Calculated properties

DFT (PBEsol) gives Ga4BAs5 (I-4m2, no. 119) an enthalpy of formation of -0.15 eV per atom.

AM05+SOC predicts that CaLaIrCu (Amm2) has an electronic density of states near the Fermi level (within about 0.2 eV) of 0.594 states/eV per atom and a Fermi velocity averaged over the Fermi surface of 3.721 10⁵ m/s.

DFT (PBEsol) gives intermetallic Hf2PdAu3 (P4mm, no. 99) an elastic constant C33 of 340.3 GPa, an elastic constant C44 of 77.46 GPa, a polarization-averaged intraband plasma energy of 3.448 eV, a Drude plasma frequency for light polarized in the basal plane of 4.108 eV, an unscreened plasma frequency along c of 1.385 eV and a (ρλ)_avg over directions of 23.44 10⁻¹⁶ Ω m².

r2SCAN meta-GGA gives SrCd3In6O12Te (R3m) an enthalpy of formation of -1.54 eV per atom.

DFT (PBEsol) gives Rb2NaTcO4 (rubidium sodium technetium oxide) (I-4, no. 82) (remark: doubtful) an orientationally averaged effective hole mass (harmonic average) of 8.211 m0.

r2SCAN+D3(BJ) gives ScAsS3Se (P1, no. 1) (with the lattice vectors of GaAsS3Se) a relative permittivity εr (electronic contribution, averaged over directions) of 6.395 and a mean long-wavelength refractive index of 2.529.

DFT-LDA predicts that intermetallic Ag5Al (P4/mmm, no. 123) (under uniaxial strain of -0.75% in the [100] direction) has an electronic density of states near the Fermi level (within about 0.2 eV) of 0.280 states/eV per atom, a strain energy of 0.118 meV per atom and a uniaxial tensile stress (negative in compression) of -0.740 GPa.

vdW-DF3-opt1 predicts that Pt2Cu2AsPS4 (Cm, no. 8) has a cell volume per atom of 16.9 Å³/atom.

DFT (PBEsol) gives Heusler MnCo2Si (Fm-3m, no. 225) ((001)-plane biaxial strain: +1%, cell clamped out of plane) (remark: without LO-TO splitting) a top zone-centre optical mode of 313 cm⁻¹.

optB88-vdW gives TaNiCo4 (F-43m) an electronic density of states near the Fermi level (within about 0.4 eV) of 1.525 states/eV per atom, a spin polarization around the Fermi energy of -52.43 % and a largest single-site spin moment (m_max) of 0.944 μB.

r2SCAN meta-GGA gives LiHgI3 (C2/m) (remark: doubtful: it includes the strain energy of another functional's geometry) an enthalpy of formation of -0.91 eV per atom.

r2SCAN meta-GGA predicts that zinc blende GaN (at 6 GPa) has an a-axis lattice constant of 4.463 Å, a mass density of 6.255 g/cm3, an average nearest-neighbor distance ⟨dNN⟩ of 1.933 Å, a distance from nitrogen to the closest atom in its first coordination shell of 1.933 Å, a longest center-to-vertex distance in the N coordination polyhedron of 1.933 Å and a volume strain εV of -2.835 %. As measured, GaN (zincblende, F-43m) at ambient pressure has a density of 6.095 g/cm³. As measured, GaN (β, F-43m) at ambient pressure has a = 4.52 Å.

mBEEF gives rhombohedral GeTe a cell volume per atom of 26.8 Å³/atom. In experiments on GeTe (Fm-3m), the volume is 27.16 Å³/atom (diffraction).

PET-OMat-S (machine-learned potential) gives intermetallic SrPtAl2 (R-3m, no. 166) an enthalpy of formation of -0.73 eV per atom.

mBEEF gives Be6S5O (P31m, no. 157) ((0001) plane strained biaxially by +0.8%) a strain energy of 1.272 meV per atom and a mean in-plane stress (negative in compression) of 2.117 GPa.

r2SCAN meta-GGA gives YInSe2 (yttrium indium selenide) (R-3m, no. 166) an elastic constant C13 of 25.46 GPa, an elastic constant C33 of 73.17 GPa, an elastic constant C44 of 23.42 GPa, a Poisson's ratio (Hill) of 0.256, a polycrystalline longitudinal sound velocity of 3.721 km/s and a S-wave velocity of the polycrystalline material of 2.131 km/s.

HSE06 hybrid DFT predicts that intermetallic SrCaHg2Sn2 (P3m1, no. 156) has a bulk elastic modulus of 44 GPa.

HSE06 hybrid DFT predicts that Ba2SrCaS4 (barium strontium calcium sulfide) (P2/m, no. 10) has a calculated smallest direct gap of 3.143 eV.

r2SCAN+D3(BJ) predicts that Sr3Bi2Se6 (R-3m) (-0.5% uniaxial strain along [1-100]) has a cell length c of 61.53 Å, a mass density of 5.874 g/cm3, an average nearest-neighbor distance ⟨dNN⟩ of 3.003 Å, a distance from strontium to the closest atom in its first coordination shell of 3.074 Å, a longest center-to-vertex distance in the Sr coordination polyhedron of 3.086 Å and a mean lateral strain ε_lat of 0.158 %.

HLE17 gives SnSiGe2 (P3m1, no. 156) ((0001) plane strained biaxially by +1%) (remark: doubtful: the k-mesh, or the interpolation on it, may be too coarse) an electronic density of states near the Fermi level (within about 0.2 eV) of 0.036 states/eV per atom.

B1WC predicts that cristobalite-type AlPO4 (I-4, no. 82) ((001) plane strained biaxially by -2%) has a cell volume per atom of 15.4 Å³/atom. Experiment gives unstrained AlPO4 (P3121) a volume of 12.86 Å³/atom (diffraction).

DFT (PBEsol) predicts that Mg3Zn2Te5 (magnesium zinc telluride) (I-4m2, no. 119) (under uniaxial strain of +0.75% in the [001] direction) (remark: without LO-TO splitting) has a top zone-centre optical mode of 295 cm⁻¹.

DFT (PBEsol) predicts that B2 MgY has a bulk elastic modulus of 43 GPa. Experimentally, MgY (Pm-3m) has a bulk modulus of 42 GPa (Voigt average from measured stiffnesses).

PET-MAD-S 1.6 (machine-learned potential) gives TaNb2Al9 (Fmmm) a cell volume per atom of 15.7 Å³/atom.